DFT results

| compound | space group | case | theory | volume [A^3/atom] | measured |
|---|---|---|---|---|---|
| tetragonal ScHfZnSn | P4mm | - | r2SCAN+rVV10 | 19.9 | - |
| Cd4Hg2S4TeSe | P1 | - | DFT (LDA) | 26.4 | - |
| trigonal Ti₃MoC₂As₂ | P3m1 | - | DFT-r2SCAN | 13.2 | - |
| tetragonal Ta₃Nb₅Mo₄ | I4/mmm | - | optB88-vdW | 17.3 | - |
| B1 CaO | - | - | OFR2 | 13.6 | volume = 13.97 Å³/atom (293 K, diffraction) |
| tetragonal MnS | I4̄m2 | - | DFT (LDA) | 18.6 | MnS (F-43m): volume = 21.95 Å³/atom (diffraction) |
| monoclinic Pb₂GeSiO₈ | C2/m | - | DFT-r2SCAN | 11.1 | - |
| Nb2SiC | P63/mmc | - | DFT-r2SCAN | 13.9 | - |
| RuPdP | F-43m | - | DFT-HSE06 | 14.1 | - |
| monoclinic Ga₂TeSe₂ | Cm | - | r2SCAN+D3(BJ) | 27.2 | Ga2TeSe2 (I41md): volume = 28.26 Å³/atom (diffraction) |
| cubic LiBC₄P₄ | P4̄3m | - | DFT-HSE06 | 28.4 | - |
| trigonal SrCaSi₄ | P3̄m1 | - | DFT-r2SCAN | 22.5 | - |
| cubic Ta₃Sn | Pm3̄n | -1.2% equibiaxial strain in (001) | optB88-vdW | 18.6 | unstrained Ta3Sn (Pm-3n): volume = 18.36 Å³/atom (diffraction) |
| BeZn4SeTe4 | Imm2 | - | MACE-MPA-0 (machine-learned potential) | 27.1 | - |
| orthorhombic NbRh₅ | Cmmm | -1.2% equibiaxial strain in (001) | r2SCAN+SOC | 14.1 | - |
| triclinic Zn₂GeSiSbAs₃ | P1 | - | DFT-r2SCAN | 23.4 | - |
| tetragonal Nb₄Mo | I4/m | - | AM05 | 17.1 | - |
| rhombohedral SbLaO₃ | R3m | - | DFT-r2SCAN | 20.6 | - |
| BeO | P63/m | - | SG4 | 8.1 | BeO (P63mc): volume = 6.90 Å³/atom (diffraction) |
| tetragonal NbRh₂Zn | I4/mmm | - | DFT-PBEsol | 14.3 | - |
| Sr5Se4Te | I4/m | - | DFT-HSE06 | 32.2 | - |
| cubic Ti₂WPt | Fm3̄m | - | DFT (LDA) | 14.7 | - |
| tetragonal Cu₂InAlSe₄ | I4̄ | +0.75% equibiaxial strain in (001) | DFT-HSE06 | 23.5 | - |
| rhombohedral Mg₂ZnCu₃ | R3̄m | - | DFT-r2SCAN | 14.4 | - |
| LaScCu2Ga2 | P-3m1 | at 3 GPa | PET-OMAD-S (machine-learned potential) | 18.0 | - |
| rhombohedral Sc₂Pd₃Sn₂ | R3m | - | PET-OMAD-S (machine-learned potential) | 18.7 | - |
| tetragonal PdFe₈ | I4/mmm | - | DFT-HSE06 | 12.7 | - |
| tetragonal Ta₅Hg | P4/mmm | - | DFT-r2SCAN | 18.5 | - |
| cubic W₃Ru | Pm3̄n | - | DFT-r2SCAN | 15.4 | - |
| orthorhombic Hg₄BeSe₄Te | Imm2 | - | DFT-r2SCAN | 27.9 | - |
| cubic VRu₂Mg | Fm3̄m | at 10 GPa | DFT-PBEsol | 13.1 | - |
| Sr5OSe4 | I4/mmm | at 1 GPa | optB88-vdW | 27.9 | - |